DFT results

Compound	Symmetry	Theory	Volume [Å³/atom]	lab value
Ti3O3N2	Cmc21	r2SCAN	11	-
FNZr	P21/c	r2SCAN	13	-
BaO15V10	Cmce	r2SCAN+U	11	volume 10.47 Å³/atom (diffraction)
GaMg6O8	Fm-3m	r2SCAN	10	-
IrMgO4	P21/c	r2SCAN	11	-
Sn2P2S6	P21/c	r2SCAN	24	volume 22.66 Å³/atom (diffraction)
FRhS	P3m1	r2SCAN+rVV10	15	-
La6O12Te	R-3	r2SCAN	16	-
AlO12Ru2Sr6	C2/m	r2SCAN	13	-
BaSe2	C2/c	r2SCAN+rVV10	33	volume 33.10 Å³/atom (diffraction)
α-CuI2O6	-	r2SCAN	15	-
Nd2TeS2	P-3m1	r2SCAN+rVV10	29	volume 28.33 Å³/atom (diffraction)